- phenacite-type germanium nitride: LAK (remark: doubtful) hole eff. mass (directional harmonic avg.) 5.647 m₀
- PdSeS (space group P2₁/c), biaxial ε_∥ = +0.5%, (001) plane: rev-vdW-DF2 average volume per atom 20.3 A^3/atom
- BaGeAs₂ (space group P3m1): r2SCAN+D3(BJ) (remark: doubtful) DOS near E_F (about ±0.2 eV) 0.419 states/eV per atom
- In6AlN7 (space group C2/m): r2SCAN+SOC (remark: doubtful: it includes the strain energy of another functional's geometry) formation energy -0.06 eV per atom
- Ga₂Al₃N₂As₃ (space group Cm): r²SCAN DOS near E_F (about ±0.2 eV) 0.025 states/eV per atom
- Ti₂SnO₆ (space group C222): MACE-MPA-0 (machine-learned potential) average volume per atom 21.4 A^3/atom
- ZrCl3 (space group P63/mcm), -0.8% biaxial strain in the (0001) plane: rev-vdW-DF2 (remark: doubtful: the k-points may have missed a band edge, or a crossing of bands) DOS near E_F (about ±0.2 eV) 0.265 states/eV per atom
- SnSi2CGe2 (space group Imm2), +0.8% uniaxial strain along [010]: GGA-PBE average volume per atom 19.9 A^3/atom
- Ga3AlN4 (space group P3m1), +0.5% biaxial strain in the (0001) plane: GW (G₀W₀@PBEsol) theoretical band gap 3.78 eV; vs experiment: Al0.25Ga0.75N (alloy): optical gap = 4.2 eV (film, nanostructure, 10 K, approximate absorption edge, waveguide layer in GaN quantum dot heterostructure, photoluminescence excitation)
- W3MoSi8 (space group C2/m): GGA-PBE formation energy -0.33 eV per atom
- TiNbAlC (space group P-3m1), uniaxial strain ε = -4.5% along [0001]: PET-OMat-S (machine-learned potential) total energy per atom referenced to zero strain 22.27 meV/atom, uniaxial stress (tension positive) -10.69 GPa
- delta-molybdenum mononitride (space group P6₃mc): LDA length of lattice vector a 5.660 Å, c-axis lattice parameter 5.597 Å, D_calc 9.406 g/cm3, mean nearest-neighbour (NN) spacing 2.124 Å, distance from molybdenum to the closest atom in its first coordination shell 2.110 Å, first-shell Mo bond distance (max.) 2.192 Å; vs experiment: a = 5.737, c = 5.619 Å (powder, neutron diffraction); MoN (hexagonal): density = 9.18 g/cm³ (theoretical density)